Simulation summary

compound & space group & system & functional & remark & result & experiment \\
\hline
monoclinic Mn$_2$CoNaO$_6$ & C2/m & - & PBE+U & - & a-axis length 4.963 Å; b lattice parameter 8.604 Å; unit-cell edge length c 6.045 Å; lattice angle β of the conventional cell 108.2 deg & - \\
monoclinic Ti$_3$GeO$_8$ & Pm & -1% uniaxial strain along [010] & DFT-PBEsol & doubtful & effective mass of electrons 1.76 mₑ & - \\
trigonal Cu$_2$AuI$_3$ & P3m1 & +1.2% uniaxial strain along [11-20] & PBE+D3(BJ) & doubtful: the differences between the cells may be largely numerical noise or rounding & hole effective mass (harmonic mean over directions) 0.354 mₑ & - \\
trigonal PdCo$_3$ & P-3m1 & -1.5% uniaxial strain along [0001] & DFT-PBEsol & - & cell volume per atom 11.5 Å³ per atom & - \\
orthorhombic VZrO$_4$ & Pmc2$_1$ & on the lattice of TiVO4 & HSEsol & - & total magnetic moment per atom 0.17 μ_B/atom & - \\
monoclinic TiSi$_3$O$_8$ & P2/m & - & PET-OMAD-S (machine-learned potential) & - & cell volume per atom 8.5 Å³ per atom & - \\
rhombohedral Co$_6$Fe$_6$LaB$_6$ & R-3m & - & DFT-PBE & - & cell volume per atom 10.2 Å³ per atom & - \\
GaCsS$_2$-mC16 & - & -1% uniaxial strain along [010] & PBE+D4 & - & cell volume per atom 31.2 Å³ per atom & unstrained GaCsS2 (C2/c): volume 30.83 Å³/atom (diffraction) \\